Calculated properties

Within HSE06, sulvanite Cu3VS4 (P-43m) is found to have a ΔEf of -0.72 eV/atom.
Within revTPSS, antiferroelectric KCN is found to have a lattice parameter a of 4.241 Å, a cell parameter along the b axis of 6.217 Å and a c of 5.333 Å. When KCN (Pmmn) is measured, a = 4.187 Å (45 K, time-of-flight neutron powder diffraction, on the paper's own axes).
Within revPBE+D3, Ni3Sn4 (C2/m) (remark: D3 may have made this false) is found to have a single-crystal elastic constant C33 of 185 GPa, a single-crystal elastic constant C44 of 71.7 GPa and a single-crystal elastic constant C66 of 52.3 GPa.
BaHgSe2 (Pmc21) was studied in LAK, where its cell volume per atom equals 33.4 A^3/atom. In experiments on BaHgSe2 (Pmc21), the volume is 30.76 Å³/atom (153 K, diffraction).
Within LDA, Ti2AlN (P63/mmc) is found to have a longitudinal sound speed cl of 8.75 km/s, a transverse sound speed cT of 5.34 km/s and a Debye temperature of 755 K. Measurements on it find a longitudinal speed of sound of 8553 m/s, or 8.553 km/s (211 MAX phase), a transverse speed of sound of 5100 m/s, or 5.1 km/s (211 MAX phase) and a Debye temperature of 761 K (211 MAX phase, calorimetric).
Within PBE+D3, rutile RuO2 is found to have a ΔEf of -1.03 eV/atom. In experiments on it, the formation enthalpy is -305 kJ/mol (tetragonal, 298 K).
(NH4)6Sb4(SO4)3F12 (P3) was studied in HSE06, where its εs equals 9.9. In the lab, it shows a static permittivity of 7.6 (single crystal, along a, independent of temperature).
Fe2P (P-62m) was studied in r²SCAN+D4, where its ΔEf equals -0.34 eV/atom. When it is measured, the formation enthalpy is -38.3 kcal/mol (298 K).
BaMnO3 (P63mc) was studied in r²SCANh, where its calculated Eg (direct) equals 3.68 eV.
Within r2SCAN, dimorphite (As4S3) is found to have a cell volume per atom of 29.2 A^3/atom. As measured, it has a volume of 26.28 Å³/atom (diffraction).
Within vdW-DF-cx, KGaSnSe4 (I222) is found to have a ΔEf of -0.67 eV/atom.
Sc5Sn3 (P63/mcm) was studied in revPBE, where its cell volume per atom equals 24.1 A^3/atom. Experimentally, Sc5Sn3 (P63/mcm) has a volume of 22.85 Å³/atom (diffraction).
tugarinovite (MoO2) was studied in BEEF-vdW, where its calculated energy band gap equals 0.00 eV.
Within revTPSS, La2O2(SO4) (C2/c) is found to have a ΔEf of -2.72 eV/atom.
Y5Pb3 (P63/mcm) was studied in RPBE, where its lattice parameter a equals 9.153 Å and its c equals 6.734 Å.
Within r2SCAN, KAg11V4O16 (Pbca) is found to have an atomization energy per atom of 4.38 eV/atom.
L21 Pd2ZrIn was studied in revPBE, where its lattice parameter a equals 6.666 Å. In the lab, it shows a = 6.569 Å (polycrystal, 295 K, powder X-ray diffraction).
Within r²SCANh, RbInS2 (C2/c) is found to have a ΔEf of -1.20 eV/atom.
alpha-Ce3Al was studied in PBE, where its ΔEf equals -0.16 eV/atom. When Ce3Al (P63/mmc) is measured, the formation enthalpy is -108 kJ/mol (powder, 300 K, direct isoperibol calorimetry).
Within MS2, perovskite HoCoO3 is found to have a lattice parameter a of 5.384 Å, a cell parameter along the b axis of 7.335 Å and a c of 5.094 Å. As measured, it has a = 5.416, b = 7.375, c = 5.144 Å (diffraction, on the paper's own axes).
rock-salt PbSe (Fm-3m) (structure from r2SCAN with the rVV10 vdW correction) was studied in r²SCAN+rVV10 with independent particles and G0W0's gap, where absorption reaches 1 per μm, where its calculated optical gap equals 1.04 eV. In the lab, it shows a band gap of 0.27 eV (cubic, 300 K).
triclinic CuWO4 was studied in BLYP, Reuss's bound, as under hydrostatic pressure, where its bulk modulus B0 equals 16 GPa. Experiment gives it a bulk modulus of 139 GPa (triclinic cuproscheelite, high-pressure powder x-ray diffraction).
Zr3Al (Pm-3m) was studied in r2SCAN, where its atomization energy per atom equals 5.48 eV/atom.
Heusler Ni2MnSn was studied in optB86b-vdW, where its cell volume per atom equals 13.6 A^3/atom. Experiment gives it a volume of 13.85 Å³/atom (diffraction).